DFT results

With PBE+D3(BJ), we obtain for NbPt2SeTe5 in P3m1 a V/N of 24.3 Å³/atom.
Calculations on CuAlNF in P3m1 with PET-MAD-S 1.6 (machine-learned potential) yield a V/N of 11.6 Å³/atom.
Calculations on Hg4Cr2As3I3 in Pm (no spin) with PBEsol yield a V/N of 26.7 Å³/atom.
With r2SCAN, we obtain for CdHgZnSe3 in P3m1 a V/N of 27.0 Å³/atom.
With SevenNet-0 (machine-learned potential), we obtain for Co3NiSi8 in C2/m (+1% biaxial strain in the (001) plane) a V/N of 13.0 Å³/atom.
Calculations on GeNi4O8Ti in F-43m with PBE+U yield a V/N of 10.4 Å³/atom.
With PET-OMAD-S (machine-learned potential), we obtain for HfNb2Si4Ti in Pm ((100)-plane biaxial strain: -1.5%) a V/N of 15.0 Å³/atom.
With SCAN, we obtain for MnCo in Pm-3m a V/N of 11.4 Å³/atom.
With PET-OMat-S (machine-learned potential), we obtain for AlCu in P3m1 a V/N of 13.7 Å³/atom. As measured, AlCu (C2/m) has a volume of 14.03 Å³/atom (diffraction).
With MACE-MPA-0 (machine-learned potential), we obtain for GeO8Zr3 in C2/m a V/N of 12.4 Å³/atom. In the lab, GeO8Zr3 (I-42m) shows a volume of 10.91 Å³/atom (diffraction).
Calculations on C2HfSiV2 in P3m1 with PBE yield a V/N of 12.2 Å³/atom.
Calculations on Cd3Pb3S2Se4 in P4mm ((110)-plane biaxial strain: +1.6%) with r2SCAN yield a V/N of 26.3 Å³/atom.
With PBE, we obtain for Zr3Si3N8 in R-3m a V/N of 11.1 Å³/atom.
With PBE+D3, we obtain for Zn2SSe in P3m1 a V/N of 21.1 Å³/atom.
Calculations on Ga2NbNi2Sr in Imm2 (under an applied pressure of 0.5 GPa) with SevenNet-0 (machine-learned potential) yield a V/N of 17.8 Å³/atom.
Calculations on S6TeW in P4/mmm with PET-MAD-S 1.6 (machine-learned potential) yield a V/N of 29.2 Å³/atom.
With MACE-MPA-0 (machine-learned potential), we obtain for FeMnNi3Pd3 in Amm2 a V/N of 13.3 Å³/atom.
With PET-MAD-S 1.6 (machine-learned potential), we obtain for cubic BaPbO3 in Pm-3m a V/N of 15.9 Å³/atom. Experiment gives BaPbO3 (C2/m) a volume of 15.47 Å³/atom (diffraction).
With PBE, we obtain for TaW3 in Fm-3m a V/N of 16.6 Å³/atom.
With SevenNet-0 (machine-learned potential), we obtain for CrOPdSe in Pm (+0.8% [001] uniaxial strain) a V/N of 15.3 Å³/atom.
Calculations on O8P2Zn3 in C2/c with MACE-MPA-0 (machine-learned potential) yield a V/N of 13.8 Å³/atom. Experiment gives it a volume of 12.80 Å³/atom (diffraction).
Calculations on rutile GeO2 in P42/mnm (at 4 GPa) with LDA yield a V/N of 9.1 Å³/atom. Experimentally, GeO2 (P42/mnm) at ambient pressure has a volume of 9.26 Å³/atom (diffraction).
Calculations on Sc4SeTe2 in R-3m with PET-OMAD-S (machine-learned potential) yield a V/N of 23.4 Å³/atom.
With SevenNet-l3i5+D3(BJ) (machine-learned potential), we obtain for anatase O2Ti a V/N of 11.5 Å³/atom. Experimentally, it has a volume of 11.17 Å³/atom (diffraction).